First-principles data

With PET-MAD-S 1.6 (machine-learned potential), we obtain for CoGe₂ (Cmce) (+1.5% biaxial strain in the (100) plane) (remark: without LO-TO splitting) a highest zone-center phonon frequency of 270 cm-1. With DFT (r2SCAN), we obtain for Cu3Au-type Ir₃V (remark: without LO-TO splitting) a highest zone-center phonon frequency of 183 cm-1. Calculations on 2H-NbS₂ (+2.4% biaxial strain in the (0001) plane, other dimensions held) with BEEF-vdW (remark: without LO-TO splitting) yield a highest zone-center phonon frequency of 365 cm-1. As measured, unstrained NbS2 (3-layer polytype, R3m) has a highest zone-centre phonon of 450 cm⁻¹ (Raman spectroscopy). Calculations on Zn₆IrCa₂ (P-3m1) with SevenNet-l3i5 (machine-learned potential) (remark: without LO-TO splitting) yield a highest zone-center phonon frequency of 189 cm-1. With AM05, we obtain for CdLaMg₄ (P4/mmm) (remark: without LO-TO splitting) a highest zone-center phonon frequency of 235 cm-1. Calculations on ZrHf₃N₄ (Cmmm) with MACE-MPA-0 (machine-learned potential) (remark: without LO-TO splitting) yield a highest zone-center phonon frequency of 492 cm-1. Calculations on W₂SiGe₃ (Amm2) with PET-MAD-S 1.6 (machine-learned potential) (remark: without LO-TO splitting) yield a highest zone-center phonon frequency of 338 cm-1. Calculations on In₂Y₂BN₅ (R-3m) with hybrid DFT (HSE06) (remark: without LO-TO splitting) yield a highest zone-center phonon frequency of 723 cm-1. With PET-OMat-S (machine-learned potential), we obtain for Al₃NiMg₂ (P6₃/mmc) (remark: without LO-TO splitting) a highest zone-center phonon frequency of 452 cm-1. Calculations on NiCuHf (I4mm) with PET-OMat-S (machine-learned potential) (remark: without LO-TO splitting) yield a highest zone-center phonon frequency of 208 cm-1. Calculations on In4AlGaP2As4 (Cm) (+1.5% biaxial strain in the (001) plane, other dimensions held) with DFT (r2SCAN) (remark: without LO-TO splitting) yield a highest zone-center phonon frequency of 342 cm-1. Calculations on Sr2ScNbO6 (R-3) with DFT (PBEsol) (remark: without LO-TO splitting) yield a highest zone-center phonon frequency of 809 cm-1. With PET-OMat-S (machine-learned potential), we obtain for Ru2NiPtO8 (Immm) (on the lattice of Ru2PdPtO8) (remark: without LO-TO splitting) a highest zone-center phonon frequency of 680 cm-1. Calculations on LaRa₂AsO₆ (Fm-3m) with PET-MAD-S 1.6 (machine-learned potential) (remark: without LO-TO splitting) yield a highest zone-center phonon frequency of 644 cm-1. With DFT (PBEsol), we obtain for Al₄AsSb₃ (P3m1) (+1.5% uniaxial strain along [0001]) (remark: without LO-TO splitting) a highest zone-center phonon frequency of 345 cm-1. With DFT-LDA, we obtain for AlCu₂Ta (P4/mmm) (remark: without LO-TO splitting) a highest zone-center phonon frequency of 302 cm-1. Calculations on Hg₄CdSe₃Te₂ (Imm2) (+1.6% biaxial strain in the (001) plane, other dimensions held) with SOGGA (remark: without LO-TO splitting) yield a highest zone-center phonon frequency of 161 cm-1. With PET-OMat-S (machine-learned potential), we obtain for Sn₂Mn (P4/mmm) (remark: not the ground state; without LO-TO splitting) a highest zone-center phonon frequency of 184 cm-1. With DFT (PBEsol), we obtain for rutile-type ZrO₂ (at 2 GPa) (remark: without LO-TO splitting) a highest zone-center phonon frequency of 779 cm-1. In the lab, ZrO2 (monoclinic, P21/c) at ambient pressure shows a highest zone-centre phonon of 753 cm⁻¹ (powder, Raman spectroscopy). With DFT (r2SCAN), we obtain for ZnCd₃S₄ (P3m1) (remark: without LO-TO splitting) a highest zone-center phonon frequency of 325 cm-1. With DFT (PBEsol), we obtain for FePS (P21/c) (remark: without LO-TO splitting) a highest zone-center phonon frequency of 498 cm-1. Calculations on AlGaN₂ (R-3m) (at 3 GPa) with DFT (PBEsol) (remark: without LO-TO splitting) yield a highest zone-center phonon frequency of 766 cm-1. Calculations on HgZnBe₂S₄ (P-42m) (-0.5% biaxial strain in the (001) plane) with hybrid DFT (HSE06) (remark: without LO-TO splitting) yield a highest zone-center phonon frequency of 551 cm-1. Calculations on NaLiH4O2BrI (Pm) (at 2 GPa) with DFT (PBEsol) (remark: without LO-TO splitting) yield a highest zone-center phonon frequency of 3339 cm-1. With DFT (r2SCAN), we obtain for Al₂Ag₂La (I4/mmm) (at 6 GPa) (remark: without LO-TO splitting) a highest zone-center phonon frequency of 377 cm-1. With CHGNet 0.3.0 (machine-learned potential), we obtain for B20 PtAl (P213) (-0.8% biaxial strain in the (111) plane) (remark: without LO-TO splitting) a highest zone-center phonon frequency of 279 cm-1. Calculations on AuAg₃Se₂ (R32) with PET-OMAD-S+D3(BJ) (machine-learned potential) (remark: without LO-TO splitting) yield a highest zone-center phonon frequency of 238 cm-1. With DFT (r2SCAN), we obtain for ZrGeSb (P4/nmm) (+2% uniaxial strain along [001], other dimensions held) (remark: without LO-TO splitting) a highest zone-center phonon frequency of 203 cm-1. Calculations on Ga₄Sr₂BaO₉ (R32) (on the lattice of BaSr2In4O9) with DFT (PBEsol) (remark: without LO-TO splitting) yield a highest zone-center phonon frequency of 493 cm-1. With r²SCAN+D3(BJ), we obtain for RuNa₂O₂Cl₄ (I4/mmm) (remark: without LO-TO splitting) a highest zone-center phonon frequency of 903 cm-1. Calculations on Ga₆P₅Sb (P3m1) with DFT (r2SCAN) (remark: without LO-TO splitting) yield a highest zone-center phonon frequency of 378 cm-1. Calculations on Ta₂ZrN (P4/nmm) with DFT (PBEsol) (remark: without LO-TO splitting) yield a highest zone-center phonon frequency of 579 cm-1.